Calculated properties

Formula & Symmetry & Method & Remark & Formation energy [eV/atom] & experimental value \\
\hline
GaAs & - & r2SCAN meta-GGA & - & -0.46 & formation enthalpy = -87.8 kJ/mol (at 298 K, by tin solution calorimetry) \\
Hf2NbMo3 & R-3m, No. 166 & OFR2 & - & -0.14 & - \\
wurtzite-derived ZnSiN2 & - & r2SCAN+D3(BJ)-ATM & doubtful: it includes the strain energy of another functional's geometry & -1.00 & - \\
Cs6OS2 & P-3m1 & r2SCAN+D4 & - & -1.20 & - \\